DFT results

Crystal, Space group, Case, Functional, Remark, Result, observed
Al8YCa3, P3m1, "Na(Ca) defect (next to 12 Al and 4 Ca), 1/9 substitution", r2SCAN+D3(BJ), -, substitution energy 1.01 eV, -
NbTiCN(110) slab, I4_1md, d_slab = 4.6 Å, DFT (PBEsol), -, surface energy γ 3.32 J m-2, -
L12 Ru3Nb, -, "Cd(Ru) defect, 1/24 substitution", SevenNet-0 (machine-learned potential), -, substitution energy 1.31 eV, -
PdRhAs(100) slab, P4/nmm, d_slab = 9.6 Å, r2SCAN+D3(BJ)-ATM, -, surface energy γ 1.61 J m-2, -
caesium uranate(100) slab, I4/mmm, d_slab = 8.7 Å, DFT (PBEsol), -, ionization potential (IP) 3.57 eV, -
BaTi4S8, R-3m, "Se substituting for S (site 1 of 2), 12.5% Se", HSE12s, -, mean density of states in a window of roughly ±0.4 eV centred on E_F 0.404 states/eV per atom, -
SnCoTi4, P4/mcc, -, DFT (LDA), -, mean density of states in a window of roughly ±0.4 eV centred on E_F 1.377 states/eV per atom, -
Ge3Sb2SeTe5, Cm, "neutral Ge-on-Te antisite (site 1 of 5), 33-atom cell, from the pure elements", r2SCAN+SOC, doubtful: it includes the strain energy of another functional's geometry, formation energy 0.89 eV, -
Au, Im-3m, -, rev-vdW-DF2, -, mean density of states in a window of roughly ±0.4 eV centred on E_F 0.283 states/eV per atom, -
NbTaC2, P-6m2, "B(C) defect (next to 3 Nb and 2 Ta), 1/16 substitution", hybrid DFT (HSE06), doubtful: it includes the strain energy of another functional's geometry, substitution energy 0.47 eV, -
tetragonal double perovskite barium holmium tantalate(100) slab, -, d_slab = 5.9 Å, hybrid DFT (HSE06), -, ionization potential (IP) 5.65 eV, -
RuRbCl6, R-3m, "F(Cl) defect, 1/24 substitution", DFT (r2SCAN), -, lattice constant a 9.564 Å; unit-cell edge length c 8.413 Å; mean dopant–nearest-neighbour distance 1.913 Å; volumetric strain based on volume per atom -0.651 %, -
calcium iridate, -, "(001)-oriented slab, thickness of about 10 Å, with substitution of the outermost O by Se", DFT (r2SCAN), -, magnetization M 0.10 μB/atom, -
AlAg2NaF6, R-3, "neutral H(i) defect, 30-atom cell, chemical potentials of the pure elements", SevenNet-0 (machine-learned potential), -, formation energy 1.24 eV, -
NiCo3Si8, P4/mmm, -, hybrid DFT (HSE06), -, mean density of states in a window of roughly ±0.4 eV centred on E_F 0.213 states/eV per atom, -
chromic iodide, R-3, -, rVV10, -, lattice constant a 6.949 Å; unit-cell edge length c 19.74 Å; ρ 5.223 g/cm³; average nearest-neighbor distance ⟨d_NN⟩ 2.757 Å; mean spacing of neighbouring layers 6.579 Å, "a = 6.867, c = 19.807 Å (diffraction); CrI3 (hexagonal): density 5.32 g/cm³"